| crystal | space group | system | theory | remark | result | experiment |
|---|---|---|---|---|---|---|
| KCaH3 | Pnma | - | HSE | - | formation energy -0.42 eV/atom | - |
| CdAlSiAs3 | P21 | (20-1)-oriented surface | r²SCAN | - | surface energy 0.61 J/m2 | - |
| beryllium molybdate | F-43m | - | GGA-PBEsol | - | bulk modulus 85 GPa | - |
| layered lithium chromium oxide | R-3m | - | r2SCAN+U | - | shear modulus 87 GPa; Young's modulus 216 GPa | - |
| BaFe2S3 | Pmc21 | - | r²SCAN | - | largest atomic moment 3.10 μB; magnetisation 0.00 T; lead of parallel spins over the best other order -194 meV per magnetic atom | BaFe2S3 (orthorhombic Cmcm spin ladder): ordered moment 1.29 μB (for Fe, neutron diffraction) |
| NiTiO3 | R3c | (11-26) surface | r²SCAN | may be polar | surface energy 1.54 J/m2 | - |
| Pb2Hf7O16 | R-3 | - | r2SCAN, of the electrons alone, at long wavelengths | - | birefringence 0.037; refractive index 2.210 | - |
| cadmium tin phosphide | P-4m2 | - | HSE | - | net magnetic moment 0.00 μB/atom | - |
| Lu2ZnS4 | P3m1 | - | r2SCAN+rVV10 | - | net magnetic moment 0.00 μB/atom | - |
| V3W | Fm-3m | (111)-oriented surface | r²SCAN | - | surface energy 2.80 J/m2 | - |
| thorium oxysulfide | P4/nmm | - | HSE | - | volume 17.6 Å³/atom | volume 17.62 Å³/atom (100 K, diffraction) |
| LiBeP | R3m | (10-11)-oriented surface | r2SCAN+rVV10 | - | surface energy 0.85 J/m2 | - |
| barium pyrocarbonate | Cm | - | HSE | - | calculated least direct gap 7.13 eV; calculated band gap with spin-orbit coupling 7.10 eV; density 3.45 g/cm³; energy above competing phases 45 meV/atom | - |
| AgHg3Ti3NbO12 | R-3 | - | r²SCAN | - | volume 11.8 Å³/atom | - |
| ZrGeO4 | I41/amd | - | r²SCAN | - | volume 11.8 Å³/atom | ZrGeO4 (I41/a): volume 10.41 Å³/atom (diffraction) |
| anatase titanium dioxide | - | - | r2SCANh | - | volume 11.3 Å³/atom | volume 11.36 Å³/atom (diffraction) |